First-principles data

intermetallic NbMo (space group Pm3̄m) was studied in r2SCAN, where its density of states within about 0.4 eV of the Fermi energy equals 0.631 states/eV per atom. Within PBEsol, magnesium silver bismuth antimonide (Mg₂Ag₂BiSb) (space group P4̄m2) is found to have a density of states within about 0.4 eV of the Fermi energy of 0.196 states/eV per atom, a highest Γ-point phonon frequency of the simulation cell of 193.0 cm-1 and an energy of mixing ΔE_mix (reference states: MgAgSb and MgAgBi, both in space group F4̄3m) of 2.671 meV/atom. AlB2-type TaB2 (space group P6/mmm) was studied in PBEsol, where its density of states within about 0.4 eV of the Fermi energy equals 0.320 states/eV per atom, its GH equals 213.2 GPa, its Young's modulus E in the Hill approximation equals 523.3 GPa, its second-order elastic constant C11 equals 628.5 GPa, its second-order elastic constant C12 equals 147.4 GPa and its second-order elastic constant C13 equals 212.3 GPa. When it is measured, the shear modulus is 228 GPa (powder) and the Young's modulus is 550 GPa. SrLa3Bi2 (space group Immm) was studied in vdW-DF, where its density of states within about 0.4 eV of the Fermi energy equals 1.159 states/eV per atom. CuIr (space group P4/mmm) was studied in TPSS, where its density of states within about 0.4 eV of the Fermi energy equals 1.350 states/eV per atom. Within LDA, white tin (tin) is found to have a density of states within about 0.4 eV of the Fermi energy of 0.465 states/eV per atom. intermetallic AgRh (space group P4/mmm) was studied in PBEsol, where its density of states within about 0.4 eV of the Fermi energy equals 1.292 states/eV per atom, its spin polarization P close to the Fermi level equals -22.26 % and its maximum local spin moment equals 0.566 μ_B. Within LDA, body-centered cubic gold is found to have a density of states within about 0.4 eV of the Fermi energy of 0.272 states/eV per atom. Within PBE, ordered Zr₀.₅Ti₀.₅N (space group P4/nmm) (superlattice with 2/2 periodicity) is found to have a density of states within about 0.4 eV of the Fermi energy of 0.400 states/eV per atom. Within PBE, tantalum titanium carbide (TaTiC₂) (space group P4/mmm) (remark: doubtful) is found to have a density of states within about 0.4 eV of the Fermi energy of 0.297 states/eV per atom. Within PBEsol, AuCu3-type lanthanum tristannide (remark: doubtful) is found to have a density of states within about 0.4 eV of the Fermi energy of 0.538 states/eV per atom. ordered YZn₀.₅Hg₀.₅ (space group Fm3̄m) was studied in r2SCAN (remark: doubtful: the average over energy may be far from the value at the Fermi level itself, and can even change the other way), where its density of states within about 0.4 eV of the Fermi energy equals 0.759 states/eV per atom. intermetallic IrRhAl₂ (space group P4/mmm) was studied in PBE (remark: doubtful), where its density of states within about 0.4 eV of the Fermi energy equals 0.284 states/eV per atom. La3Cd2Hg (space group P-3m1) was studied in WC, where its density of states within about 0.4 eV of the Fermi energy equals 1.134 states/eV per atom. ordered Mg₀.₈₇₅Zn₀.₁₂₅ (space group P6̄m2) was studied in LAK, where its density of states within about 0.4 eV of the Fermi energy equals 0.321 states/eV per atom. Within r2SCAN, 3C-silver is found to have a density of states within about 0.4 eV of the Fermi energy of 0.256 states/eV per atom, an unscreened plasma energy averaged over polarisation directions of 9.339 eV and a (ρλ)_avg over directions of 8.512 10⁻¹⁶ Ω m². Experiment gives it a plasma energy of 9.02 eV (Drude fit to optical data). B2 NiAl (space group Pm-3m) was studied in LAK, where its density of states within about 0.4 eV of the Fermi energy equals 0.447 states/eV per atom. Within PBEsol, rock-salt ZrC (space group Fm-3m) is found to have a density of states within about 0.4 eV of the Fermi energy of 0.164 states/eV per atom, an unscreened plasma energy averaged over polarisation directions of 3.211 eV and a (ρλ)_avg over directions of 30.50 10⁻¹⁶ Ω m². intermetallic ZrScRu₂ (space group P4/mmm) was studied in WC, where its density of states within about 0.4 eV of the Fermi energy equals 0.495 states/eV per atom. intermetallic Al₂Ir (space group P4/mmm) was studied in LDA, where its density of states within about 0.4 eV of the Fermi energy equals 0.323 states/eV per atom. Within LDA, intermetallic RuIr (space group P4/mmm) is found to have a density of states within about 0.4 eV of the Fermi energy of 0.883 states/eV per atom and a ΔH_mix from the Fm3̄m end members Ir and Ru of -91.69 meV/atom. Within PBE, ordered Zr₀.₅Ti₀.₅C (space group P4/mmm) is found to have a density of states within about 0.4 eV of the Fermi energy of 0.170 states/eV per atom and an energy of mixing ΔE_mix (reference states: ZrC and TiC, both in space group Fm3̄m) of 87.19 meV/atom. intermetallic Li₂AlZn (space group Pmma) (superlattice with 2/2 periodicity) was studied in PBE+D4, where its density of states within about 0.4 eV of the Fermi energy equals 0.229 states/eV per atom. B2 cobalt aluminide was studied in PBEsol, where its density of states within about 0.4 eV of the Fermi energy equals 0.426 states/eV per atom.